Q: What does evGW@r2SCAN give for ZnCdSSe [#25]?
A: The calculated band gap is 2.37 eV.
In the lab, Cd0.5Zn0.5S0.5Se0.5 (wurtzite, P63mc) shows a band gap of 2.43 eV (film, 300 K, optical transmission).

Q: What does HSE06 give for Zr2Nb2CoIrSi4 [C222]?
A: The net magnetic moment μ is 0.34 μB per atom.

Task: estimate the LDA result for ZrTaN2 [#189] (with the lattice vectors of TaNbN2).
Answer: electronic DOS in a window of about ±0.4 eV centered on the Fermi energy 0.433 states/eV per atom

Task: estimate the HSE06+D3(BJ) result for Bi2Te3-type In2Te3 [#166] (+1.5% uniaxial deformation along [11-20]).
Answer: calculated band gap 0.00 eV
As measured, unstrained In2Te3 (α, F-43m) has a band gap of 1.2 eV (0 K).